{"compound": "alpha-NaS", "system": "at p = 2 GPa", "method": "PBE", "remark": "doubtful", "min. optical phonon freq. at Γ (imag. as negative) [1/cm]": 71.05}
{"compound": "RbF", "space_group": "P6₃/mmc", "method": "PBE", "min. optical phonon freq. at Γ (imag. as negative) [1/cm]": 60.95}
{"compound": "YSc₂N₃", "space_group": "I4/mmm", "method": "PET-MAD-S 1.6 (machine-learned potential)", "min. optical phonon freq. at Γ (imag. as negative) [1/cm]": 170.7}
{"compound": "CaZrPd₄P₄", "space_group": "C2/m", "method": "SevenNet-0 (machine-learned potential)", "remark": "doubtful: it relaxed to a cell whose proportions differ from the given one's by over 8%", "min. optical phonon freq. at Γ (imag. as negative) [1/cm]": 46.35}
{"compound": "KLaZr₂O₆", "space_group": "P4/mmm", "system": "fixed KLaTi₂O₆ cell", "method": "PBEsol+U", "min. optical phonon freq. at Γ (imag. as negative) [1/cm]": -172.0}
{"compound": "ZrGeO₄", "space_group": "I4̄m2", "system": "(110) in-plane biaxial strain of +4.5%, no out-of-plane cell relaxation", "method": "LDA", "min. optical phonon freq. at Γ (imag. as negative) [1/cm]": 131.1, "relative permittivity εr (electronic contribution, averaged over directions)": 4.619, "n_avg (long-wavelength limit, mean over directions)": 2.149}
{"compound": "AlBNP", "space_group": "P6̄m2", "method": "PBE+D3(BJ)", "min. optical phonon freq. at Γ (imag. as negative) [1/cm]": 51.72}
{"compound": "Cs2PtBr3F3", "space_group": "Fmm2", "method": "PET-MAD-S 1.6 (machine-learned potential)", "min. optical phonon freq. at Γ (imag. as negative) [1/cm]": -34.09}
{"compound": "LiYZnP₂", "space_group": "Pmmm", "method": "PET-OMAD-S (machine-learned potential)", "min. optical phonon freq. at Γ (imag. as negative) [1/cm]": 73.19}
{"compound": "NiSi₃P₄", "space_group": "I4̄2m", "system": "at p = 4 GPa", "method": "r²SCAN", "min. optical phonon freq. at Γ (imag. as negative) [1/cm]": 143.3}
{"compound": "Al₅InN₆", "space_group": "P31m", "system": "-3% isotropic strain within the (0001) plane", "method": "PBE", "min. optical phonon freq. at Γ (imag. as negative) [1/cm]": 164.1}
{"compound": "PdAgSn₈", "space_group": "C222", "method": "PET-OMat-S (machine-learned potential)", "min. optical phonon freq. at Γ (imag. as negative) [1/cm]": 25.83}
{"compound": "ordered Cd₀.₅Zn₀.₅Te", "space_group": "P4̄m2", "system": "(001) in-plane biaxial strain of -3%, no out-of-plane cell relaxation", "method": "PBE", "min. optical phonon freq. at Γ (imag. as negative) [1/cm]": 35.82}
{"compound": "RbLaS₂", "space_group": "R3̄m", "system": "+2% isotropic strain within the (0001) plane", "method": "r²SCAN", "min. optical phonon freq. at Γ (imag. as negative) [1/cm]": 67.00}
{"compound": "orthorhombic LiMgN", "system": "-3% isotropic strain within the (100) plane", "method": "PBEsol", "min. optical phonon freq. at Γ (imag. as negative) [1/cm]": 172.4, "relative permittivity εr (electronic contribution, averaged over directions)": 5.006}
{"compound": "BN", "space_group": "Fmm2", "system": "[010] axis strained uniaxially by -2%", "method": "GFN1-xTB (tight binding)", "min. optical phonon freq. at Γ (imag. as negative) [1/cm]": 634.0}
{"compound": "Pb₂SnTiO₆", "space_group": "P4/mmm", "method": "PBE", "min. optical phonon freq. at Γ (imag. as negative) [1/cm]": -205.5, "relative permittivity εr (electronic contribution, averaged over directions)": 7.157}
{"compound": "WMnCo₂P₂", "space_group": "Pmn2₁", "method": "MACE-MPA-0 (machine-learned potential)", "min. optical phonon freq. at Γ (imag. as negative) [1/cm]": 94.95}
{"compound": "ordered Ga₀.₅Al₀.₅Sb", "space_group": "P4̄m2", "system": "(001) in-plane biaxial strain of -3%, no out-of-plane cell relaxation", "method": "RPBE", "min. optical phonon freq. at Γ (imag. as negative) [1/cm]": 56.23}
{"compound": "ordered Ge₀.₃₇₅Si₀.₆₂₅", "space_group": "Cmm2", "method": "PBEsol", "min. optical phonon freq. at Γ (imag. as negative) [1/cm]": 83.77}
{"compound": "CuAu-ordered GaSb₀.₅As₀.₅", "system": "+2.25% isotropic strain within the (100) plane", "method": "PET-OMAD-S+D3(BJ) (machine-learned potential)", "min. optical phonon freq. at Γ (imag. as negative) [1/cm]": 65.26}
{"compound": "cristobalite-like BPO₄", "system": "[110] axis strained uniaxially by -0.5%", "method": "PBE", "min. optical phonon freq. at Γ (imag. as negative) [1/cm]": 218.3, "relative permittivity εr (electronic contribution, averaged over directions)": 2.596, "n_avg (long-wavelength limit, mean over directions)": 1.611, "experiment": "unstrained BPO4 (high-cristobalite type, I-4): refractive index 1.597 (at 589 nm, mean index); unstrained BPO4 (tetragonal I-4): electronic permittivity 2.7 (single crystal, in the basal plane, 300 K, FTIR reflectivity)"}
{"compound": "Hf3GeO8", "space_group": "Cmmm", "method": "MACE-MPA-0+D3(BJ) (machine-learned potential)", "min. optical phonon freq. at Γ (imag. as negative) [1/cm]": 79.60}
{"compound": "Mg₂CuPAs", "space_group": "P3m1", "method": "PET-OMAD-S (machine-learned potential)", "min. optical phonon freq. at Γ (imag. as negative) [1/cm]": 110.8}
{"compound": "AlInGa2O6", "space_group": "P-3m1", "method": "SevenNet-0+D3(BJ) (machine-learned potential)", "min. optical phonon freq. at Γ (imag. as negative) [1/cm]": 93.51}
{"compound": "ordered Si₀.₅Ge₀.₅", "space_group": "Pmma", "system": "-1.2% isotropic strain within the (100) plane", "method": "WC", "min. optical phonon freq. at Γ (imag. as negative) [1/cm]": 95.61}
{"compound": "TiNiZn₂", "space_group": "Fm3̄m", "method": "PBE", "min. optical phonon freq. at Γ (imag. as negative) [1/cm]": 142.3}
{"compound": "RbNbN2", "space_group": "R-3m", "method": "PBE", "min. optical phonon freq. at Γ (imag. as negative) [1/cm]": -202.7}
{"compound": "AlH₃", "space_group": "R3̄c", "system": "-1.5% isotropic strain within the (101̄0) plane", "method": "PBEsol", "min. optical phonon freq. at Γ (imag. as negative) [1/cm]": 288.0, "relative permittivity εr (electronic contribution, averaged over directions)": 5.133, "n_avg (long-wavelength limit, mean over directions)": 2.265}
{"compound": "SnGeSi₂O₈", "space_group": "P2/m", "system": "[010] axis strained uniaxially by +2%", "method": "PBE", "min. optical phonon freq. at Γ (imag. as negative) [1/cm]": 144.6, "relative permittivity εr (electronic contribution, averaged over directions)": 4.136, "n_avg (long-wavelength limit, mean over directions)": 2.034}
{"compound": "TiO₂", "space_group": "P4₂/mnm", "system": "fixed SnO₂ cell", "method": "PBEsol", "min. optical phonon freq. at Γ (imag. as negative) [1/cm]": -323.6}
{"compound": "In₃PAs₂", "space_group": "Pmm2", "method": "PBEsol", "min. optical phonon freq. at Γ (imag. as negative) [1/cm]": 40.06}